According to DFT (PBEsol), Au4Pd4Zr (I4/mmm) has a formation enthalpy of -0.41 eV atom⁻¹.
At the DFT (PBE) level, As5Ca2Co6 (I4/mmm) shows a maximum spin magnetic moment on a single atom of 0.510 Bohr magnetons.
At the DFT (PBEsol) level, Al2Ti (I41/amd) (+2% biaxial strain parallel to (001)) shows a DOS within ~0.4 eV of E_F of 0.468 states/eV per atom, an elastic strain energy of 8.758 meV per atom and an average in-plane stress (σ_xx + σ_yy)/2 (tensile > 0) of 4.404 GPa.
According to r2SCAN meta-GGA, CoMo4Ti (C2/m) has a net magnetic moment μ of 0.33 μ_B/atom.
According to DFT (PBEsol), rhombohedral LaFeO3 (R-3c) (remark: doubtful) has a volume of 11.2 Å^3/atom. Experiment gives LaFeO3 (Pnma) a volume of 12.14 Å³/atom (275 K, diffraction).
According to DFT (PBEsol), Hg4Pd3 (Immm) has a DOS within ~0.2 eV of E_F of 0.317 states/eV per atom.
At the r2SCAN meta-GGA level, Cd2LaRh (Cmcm) (+2% uniaxial strain parallel to [010]) shows a volume of 23.0 Å^3/atom.
At the N12 level, KRbTe5 (Cm) shows a formation enthalpy of -0.47 eV atom⁻¹.
At the DFT (PBEsol) level, La2Se2HF (P-6m2) (remark: without LO-TO splitting) shows a highest-frequency Γ mode without LO–TO splitting of 950 cm-1.
According to r2SCAN meta-GGA, AgCuSn (I4/mmm) has a DOS within ~0.2 eV of E_F of 0.305 states/eV per atom.
According to Hartree-Fock, SnGeSeTe (R3m) (+3% uniaxial strain along [0001]) has a calculated direct band gap of 3.964 eV.
According to SevenNet-l3i5 (machine-learned potential), Ti5MoFe6 (Immm) has a compression modulus of 184 GPa.
According to PBEsol+DMFT, K2O6RuTa (Fm-3m) (remark: not the ground state) has a maximum dynamically screened moment of a d shell in the paramagnetic state of 2.232 Bohr magnetons and a largest instantaneous d-electron local moment of 2.580 Bohr magnetons.
At the r2SCAN meta-GGA level, CuTaW6 (P4/mmm) shows a DOS within ~0.2 eV of E_F of 0.541 states/eV per atom.
According to PET-OMat-S (machine-learned potential), Mg2Ni9Sc (R-3m) (+2% biaxial strain parallel to (0001)) has a volume of 13.2 Å^3/atom.
At the DFT (PBEsol) level, GaSc3 (Pm-3m) shows a C44 of 47.76 GPa, a Poisson's ratio (Voigt–Reuss–Hill average) of 0.253, a polycrystalline longitudinal elastic wave velocity v_l of 5.428 km/s, a polycrystalline shear wave velocity of 3.119 km/s and a Debye temperature from elastic constants of 378.9 K.